Relaxed structures from a DFT study of GaN (P63mc) with Sn on 6.25% of the N sites (2.7×10²¹ cm⁻³); periodic array of neutral dopants, at the undoped r2SCAN lattice

They can include metastable forms, forms that only their symmetry keeps from distorting, and reference structures, such as a clean host or a free molecule. Many lattices were held, and may come from another functional.

A doped cell (Ga16SnN15), relaxed in r2SCAN on the undoped crystal's lattice:
{"group": "P3m1", "cell": {"a": 6.368, "c": 10.369}, "sites": [["Ga", "1a", 0, 0, 0.2415], ["Ga", "1a", 0, 0, 0.7525], ["Ga", "1b", "1/3", "2/3", 0.0558], ["Ga", "1b", "1/3", "2/3", 0.501], ["Ga", "3d", 0.3241, 0.1621, 0.4938], ["Ga", "3d", 0.339, 0.1695, 0.0012], ["Ga", "3d", 0.5046, 0.0092, 0.2597], ["Ga", "3d", 0.5195, 0.039, 0.7299], ["N", "1a", 0, 0, 0.0546], ["N", "1a", 0, 0, 0.5644], ["N", "1b", "1/3", "2/3", 0.311], ["N", "3d", 0.3238, 0.1619, 0.3113], ["N", "3d", 0.3354, 0.1677, 0.8106], ["N", "3d", 0.5044, 0.0088, 0.5465], ["N", "3d", 0.508, 0.016, 0.0766], ["Sn", "1b", "1/3", "2/3", 0.8333]]}
